Calculated properties

According to r²SCAN, B2 Mg2 Pd1 (space group P-6m2, hexagonal) has a net moment of 0.00 μB/atom.

At the HSE level, Cu3 K2 Na1 P2 (space group R-3m, rhombohedral) shows a calculated band gap of 1.77 eV.

According to r²SCAN, Bi2 Cd2 Li1 Rb1 (space group P-3m1, trigonal) (temperature: 300) has a Seebeck coefficient without doping at 300 K on which both models of scattering agree of -57 μV/K.

At the r²SCAN level, As12 Ba1 Fe4 (space group Im-3, cubic) shows a volume of 17.3 Å³/atom.

At the the Bethe-Salpeter equation (on r2SCAN's bands) level, CeNH (space group P4/nmm) shows a binding energy of the lowest singlet exciton by the Bethe-Salpeter equation of 0.114 eV and a height of the first bright exciton above the lowest singlet of 87 meV.

At the r2SCAN+rVV10 level, Hf1 Li1 N1 Se1 (space group Pmmn, orthorhombic) shows a density of 6.96 g/cm³ and an energy above competing phases of 7 meV/atom.

According to r2SCAN+U, Nd2CoAlO6 (space group P21/c) has a volume of 10.7 Å³/atom.

According to r²SCAN, platinum(IV) selenide (space group Fd-3m, cubic) (temperature: 300) has a lattice thermal conductivity in its best direction at 300 K by the Boltzmann equation in r2SCAN of 24.88 W/(m K), a lattice thermal conductivity in its worst direction at 300 K by the Boltzmann equation in r2SCAN of 24.88 W/(m K), a ratio of the best direction's lattice thermal conductivity to the worst's at 300 K by the Boltzmann equation in r2SCAN of 1.00, a mean lattice thermal conductivity with one isotope of each element at 300 K by the Boltzmann equation in r2SCAN of 25.62 W/(m K), a mean width of the phonons, as a share of their frequency, at 300 K by the Boltzmann equation in r2SCAN of 0.3 % and a share of the lattice thermal conductivity that is tunnelling between modes at 300 K by the Boltzmann equation in r2SCAN of 1 %.

According to r²SCAN, LaCoN3 (space group C2/m) has an energy of formation of -0.61 eV/atom.

At the r2SCAN+rVV10 level, Cu1 F6 Hg2 Sb1 (space group P-31m, trigonal) shows a net moment of 0.00 μB/atom.

Experimentally, PdTe (P63/mmc) has a volume of 21.17 Å³/atom (diffraction). At the r²SCAN level, kotulskite (palladium monotelluride) (space group P63/mmc, hexagonal) shows a volume of 21.7 Å³/atom.

At the r2SCAN+rVV10 level, Ba4 O1 Sb2 (space group I4mm, tetragonal) shows an energy of formation of -1.81 eV/atom.

At the r2SCAN+rVV10 level, Al1 Sb1 Te3 Zn3 (space group R3m, rhombohedral) shows a volume of 28.5 Å³/atom.

At the r²SCAN level, delafossite AgScO2 (space group R-3m) (remark: without LO-TO splitting) shows a top optical phonon of 640 cm-1.

At the r²SCAN level, In3 O8 Sc1 Sr2 (space group Pmn21, orthorhombic) shows a hole mass in the heaviest direction of 7.03 mₑ, a holes' distance to the next band at their edge of 0.11 eV, an electrons' least distance to the next band, among the states near their edge of 1.03 eV, a holes' least distance to the next band, among the states near their edge of 0.00 eV, a distance from the electrons' edge to the other spin's of 0.00 eV and a distance from the holes' edge to the other spin's of 0.00 eV.

At the rev-vdW-DF2 level, Bi1 Ca1 I1 S2 (space group C2/m, monoclinic) shows a volume of 28.7 Å³/atom.